| formula | symmetry | case | method | remark | result | measured |
|---|---|---|---|---|---|---|
| (112̄0)-oriented Ir₃Si₂ surface | P3̄m1 | 7.9 Å thin film | r2SCAN+SOC | - | work function Φ 5.1 eV | - |
| BaCaCuBiO₅ | P4mm | - | PBEsol+DMFT | doubtful: the cells may be in different spin or electronic states, so their differences needn't come from the stated change | max. long-lived d moment (PM state) 0.038 Bohr magnetons; largest instantaneous d-electron local moment 0.419 Bohr magnetons | - |
| CuZn2Al | Pmmn | (100) surface, 8.6 Å film | PBEsol | doubtful | DOS near EF (about ±0.2 eV) 0.291 states/eV per atom | - |
| AlGeO3 | P-31m | (10-10) surface, 8.4 Å film | MACE-MPA-0 (machine-learned potential) | - | surface energy γ 1.0 J/m² | - |
| Co | P6/mmm | (11-20) surface, 9.7 Å film | MEAM (force field) | - | surface energy γ 2.1 J/m² | Co (Fm-3m): mean surface energy 1.95 J/m² (solid at melting point) |
| ordered Sc₀.₄In₀.₆N | R3m | neutral V_Sc defect (site 2 of 2), calculated in a cell of 30 atoms | DD-r2SCANH | - | net μ_spin per cell 3 Bohr magnetons; maximum local spin moment 0.770 Bohr magnetons | - |
| BiSbSe₂Te | R3m | - | PBEsol+D3 | - | harmonic mean of the directional hole effective masses 0.267 m_0 | - |
| TaO2 | P21/c | (010) surface, 9.6 Å film | HSE06 | - | calculated energy band gap 1.4 eV | TaO2 (P42/mnm): band gap 0.3 eV (film, spectroscopic ellipsometry) |
| Zn₂GaMg | P1̄ | - | r2SCAN | doubtful: the k-mesh, or the interpolation on it, may be too coarse | a-axis length 2.963 Å; length of lattice vector b 4.795 Å; c-axis length 4.869 Å | - |
| Cd6S2SeTe3 | P3m1 | neutral Te-on-Cd antisite (site 2 of 6), 36-atom cell, from the pure elements | PBEsol | - | formation energy E_f 2.6 eV | - |
| Pt2Si3 | P63/mmc | Fe substituting for Si (6-fold site), 16.7% Fe | PBEsol | - | DOS near EF (about ±0.4 eV) 0.398 states/eV per atom; spin polarization P close to the Fermi level -1.43 %; net μ_spin per cell 2.843 Bohr magnetons; maximum local spin moment 2.937 Bohr magnetons | - |
| HfVO4 | P2/c | (010) surface, 15.3 Å film | r2SCAN | - | surface energy γ 1.0 J/m² | - |
| (110)-oriented η-Mn₃N₂ surface | I4/mmm | 7.9 Å thin film | HSEsol | not the ground state; doubtful: it includes the strain energy of another functional's geometry | surface energy γ 0.7 J/m² | - |
| Mg₂MnBr₆ | P3̄1m | - | SCAN+rVV10 | - | net magnetic moment μ 0.6 μB per atom | - |
| ZrP | R3m | neutral Zrᵢ defect, 28-site supercell, μ_P at the P-rich limit | LDA | doubtful: it includes the strain energy of another functional's geometry | formation energy E_f 5.8 eV | - |
| Sr2CaRuO6 | Fm-3m | - | PBEsol+DMFT | not the ground state | max. long-lived d moment (PM state) 1.305 Bohr magnetons; largest instantaneous d-electron local moment 2.046 Bohr magnetons; quasiparticle mass renormalisation 2.129 | - |
| TiCu2Al | Fm-3m | Sb substituting for Cu, 1 in 16 | r2SCAN | doubtful | substitution energy 2.2 eV | - |
| BiRu₃O₆ | R3 | Fe_Ru defect (site 2 of 3), 1 out of 9 | PBEsol | - | substitution energy -1.1 eV | - |
| InGa₃Te₂Se₂ | Cm | freestanding sheet, N = 2 layers | SevenNet-l3i5+D3(BJ) (machine-learned potential) | - | cleavage energy 0.3 J/m² | - |
| (010)-oriented MgCd₂Hg₂Te₅ surface | Imm2 | 9.2 Å thin film | vdW-DF-C09 | - | conduction band minimum below the vacuum level 4.0 eV | - |
| Y₂ZnGa₃ | P3m1 | - | WC | doubtful: it includes the strain energy of another functional's geometry | ΔHf -0.6 eV/atom | - |
| Bi₃Sb₅P₆Se₂ | Cm | - | LDA | doubtful: it includes the strain energy of another functional's geometry | ΔHf 0.0 eV/atom | - |
| Ba₂Cu₃BiO₆ | P4/mmm | - | r2SCAN | - | DOS near EF (about ±0.4 eV) 0.441 states/eV per atom | - |
| (100)-oriented ordered PdSe₀.₅S₁.₅ surface | P2₁ | 11.5 Å thin film | PBEsol | - | work function Φ 4.7 eV | - |
| V3Se4 | C2/m | - | SevenNet-l3i5 (machine-learned potential) | not the ground state | ΔHf -0.7 eV/atom | - |
| MoOCl₃ | C2 | P_O defect, 1 out of 6 | vdW-DF-cx | - | net μ_spin per cell 5 Bohr magnetons; maximum local spin moment 0.753 Bohr magnetons | - |
| USiS | P4/nmm | (100) surface, 3.7 Å film | PBEsol | - | DOS near EF (about ±0.2 eV) 1.631 states/eV per atom; spin polarization P close to the Fermi level 77.01 %; maximum local spin moment 1.947 Bohr magnetons | - |
| (010)-oriented Ga₂AlP₂Sb surface | Cm | 8.0 Å thin film | PBEsol | - | surface energy γ 0.7 J/m² | - |
| Mg₃PdCu | Cmcm | - | PBEsol | - | DOS near EF (about ±0.4 eV) 0.330 states/eV per atom | - |
| (101̄0)-oriented CrGe surface | P6/mmm | 10.0 Å thin film | LDA | doubtful: it includes the strain energy of another functional's geometry | surface energy γ 2.1 J/m² | - |
| ScSeCl | Pmmn | freestanding sheet, 1 ML | rVV10 | - | ΔHf -1.9 eV/atom | - |
| (100)-oriented LaRhSi₂ surface | P2₁/m | 8.8 Å thin film | HSE06 | - | DOS near EF (about ±0.2 eV) 0.348 states/eV per atom | - |